compound  symmetry  system  functional  result  expt.
alpha-Fe2O3  R-3c  double counting: following, bands: pbesol, kelvin: 600, wavelength: 633  PBEsol+DMFT at 600 K with no U on the anions, paramagnetic, at long wavelengths  long-wave refractive index by DMFT 1.95  Fe2O3 (R-3c): refractive index 3.01 (at 589 nm, 298 K)
delafossite CuScO₂  R3̄m, rhombohedral  -  r2SCAN+U+rVV10  volume 12.6 Å³/atom  volume 12.75 Å³/atom (diffraction)
cubic HfOS  P2₁3, cubic  -  r2SCAN+rVV10  shear modulus 66 GPa; Young's modulus 173 GPa  -
tetragonal In₄S₅  I4/m, tetragonal  wavelength: 633, thickness: 10  r2SCAN, from the optical spectrum  plasma energy of the free electrons 3.88 eV  -